DFT results

Crystal; Space group; Case; Functional; Volume [Å³ per atom]; experiment
Ni7PtSn8; P-3m1, No. 164; uniaxial strain ∥ [1-100]: -1.5%; CHGNet 0.3.0 (machine-learned potential); 17.9; -
Lu2IrCo; P4/mmm; at 10 GPa; r2SCAN; 17.1; -
Lu4FeCd3; P4/mmm, No. 123; -; PBEsol; 21.5; -
FeTi2Ga2; P4/mbm, No. 127; under biaxial strain of -1.5% in the (001) plane; PET-OMat-S (machine-learned potential); 14.8; -
Cs6TeSO8F2; F-43m, No. 216; under biaxial strain of +3% in the (111) plane; PET-OMAD-S (machine-learned potential); 25.3; -
TaSi3C4; Amm2; -; PBEsol; 11.3; -
NiCo2Ga3; P4/mmm, No. 123; -; MS1; 11.6; -
rutile SnO2; P4_2/mnm, No. 136; uniaxial strain ∥ [110]: -0.8%; rVV10; 12.7; unstrained SnO2 (P42/mnm): volume 11.91 Å³/atom (diffraction)
1T-VS2; -; at 3 gigapascals; SCAN+rVV10; 16.2; -
LaAgAsF; P4/nmm; -; PET-MAD-S 1.6 (machine-learned potential); 19.2; -
Ta8Nb2Pd; C2/m; +1.6% uniaxial strain along [010]; SevenNet-0 (machine-learned potential); 18.0; -
Cu2ZnGeS2Te2; C2, No. 5; -; PBEsol; 22.0; -